Simulation summary

formula	symmetry	system	measured	method	remark	result
TiCu2Al	Fm-3m	(110) surface, 6.3 Å film	-	HISS	-	DOS near E_F (about ±0.2 eV) 0.525 states/eV per atom
K2AuSb	Cmcm	-	a = 10.45 Å (single crystal, single-crystal X-ray diffraction, on the paper's own axes)	r²SCAN	-	cell parameter a 10.47 Å; lattice constant b 7.896 Å; lattice parameter c 6.576 Å
titanium tungsten carbide Ti2W2C3	C2/m	(001) surface, 10.3 Å film	-	r²SCAN	-	calculated E_gap 0.00 eV
Ir3Ge	I4/mcm	-	-	GGA-PBEsol	-	ΔH_f -0.11 eV atom⁻¹
BaMgAg	I4/mmm	-	-	GGA-PBEsol	-	DOS near E_F (about ±0.2 eV) 0.755 states/eV per atom
barium platinum boride BaPt4B4	I4/m	C_B, 1 in 12	-	HSE06	-	DOS near E_F (about ±0.4 eV) 0.183 states/eV per atom
La4CSe3	P2/c	(010) surface, 8.4 Å film	-	HSE06	-	work function 2.60 eV
Y3Rh2AgIn3	P-62m	Pb substituting for In, 11.1% Pb	-	r²SCAN+rVV10	-	DOS near E_F (about ±0.4 eV) 0.564 states/eV per atom
As3Se2	R-3m	-	-	r²SCAN+D3(BJ)	-	DOS near E_F (about ±0.4 eV) 0.404 states/eV per atom
TaCoRu	Imma	-	-	GGA-PBEsol	-	crystallographic density D_x 13.81 g cm⁻³; average nearest-neighbour interatomic distance 2.548 Å; cell parameter a 4.782 Å; lattice constant b 4.983 Å; lattice parameter c 6.883 Å; average bond length from Co to its 6 closest atoms 2.422 Å
α-cristobalite SiO2	P41212	Ir substituting for Si, 1 in 8	-	HSE06	-	cell parameter a 5.021 Å; lattice parameter c 7.549 Å; ⟨d⟩ from the doped site to its 4 NNs 1.877 Å; lattice volume change on a per-atom basis 3.480 %
La5PSe4	I4/mmm	(110) surface, 9.0 Å film	-	r²SCAN	-	surface energy σ 0.57 J m-2
Ti-V-Ga compound Ti4VGa3	I4/mmm	Cd_Ga (8-fold site), 1 in 12	-	GGA-PBEsol	-	substitutional energy 1.56 eV
calcium zinc gallium silicide Ca2Zn4Ga3Si	P-4m2	Ag_Zn (site 3 of 3), 1 in 12	-	r²SCAN	doubtful	DOS near E_F (about ±0.4 eV) 0.287 states/eV per atom
lead copper fluoride PbCuF4	C2/m	(010) surface, 5.7 Å film	-	HSE06	-	net spin moment 0.17 μB/atom
Mg-Au-Ag-Al compound MgAu2AgAl2	P-3m1	(10-10) surface, 7.8 Å film	-	r²SCAN	-	average nearest-neighbour interatomic distance 2.611 Å; film thickness (nucleus to nucleus) 6.054 Å; separation of the closest pair of atoms 2.570 Å
Mg4Au2Sn	R-3m	Pb substituting for Sn, 1 in 4	-	PBEsol+D3(BJ)	doubtful: it includes the strain energy of another functional's geometry	substitutional energy 0.42 eV
magnesium cadmium zinc telluride Mg2CdZnTe4	Cm	-	-	HSEsol	-	electron effective mass 0.16 m_e
Au2ZnSiSe4	Pmn21	-	-	PET-OMat-S+D3(BJ) (machine-learned potential)	-	mean atomic volume 23.4 Å³/atom
Pd-Ag compound PdAg2	Pnma	(001) surface, 13.6 Å film	-	HSE06	-	DOS near E_F (about ±0.2 eV) 0.244 states/eV per atom
α-As2Te3	C2/m	Ga_As (6-fold site), 1 in 12	-	LAK	doubtful: it includes the strain energy of another functional's geometry	substitutional energy -0.53 eV
SiSn	Pmna	(100) surface, 6.3 Å film, hydrogen-capped	-	GGA-PBEsol	-	E_vac − E_CBM 3.64 eV
titanium niobium germanide TiNbGe	P-62m	(10-10) surface, 5.9 Å film	-	r²SCAN+SOC	-	work function 3.99 eV
YCuSi	P-6m2	-	-	GGA-PBEsol	doubtful: it relaxed to a cell whose proportions differ from the given one's by over 8%	DOS near E_F (about ±0.4 eV) 0.603 states/eV per atom
Cs2CeIBr5	Cm	-	-	HSE06	-	calculated E_gap 2.32 eV
MoSi2-type OsAl2	-	(001) surface, 8.3 Å film	-	r²SCAN	-	work function 3.02 eV
K2H2AlOF5	Cmcm	Zn substituting for Al, 1 in 4	-	GGA-PBEsol	-	calculated largest gap near E_F 5.906 eV; calculated HOMO-LUMO gap 0.000 eV
orthorhombic KNbO3	-	Ru_Nb, 1 in 8	-	r²SCAN	-	substitutional energy 7.07 eV
Nb-W-Mo compound NbW5Mo4	P4/mmm	(110) surface, 4.5 Å film	-	r²SCAN+SOC	doubtful: it includes the strain energy of another functional's geometry	surface energy σ 3.10 J m-2
Sr-Ca-Ag compound SrCaAg	I4mm	(100) surface, 5.7 Å film	-	LDA	-	work function 2.18 eV
Mn-Co-Al compound MnCo2Al	Fm-3m	-	-	WC	-	DOS near E_F (about ±0.4 eV) 0.693 states/eV per atom; spin polarization near the Fermi level 70.74 %; largest atomic spin magnetic moment 2.542 μB
Mg-In-Ga compound Mg14InGa	P4/mmm	neutral V_Mg (site 3 of 5), 64-atom cell	-	HSE06	doubtful	DOS near E_F (about ±0.4 eV) 0.329 states/eV per atom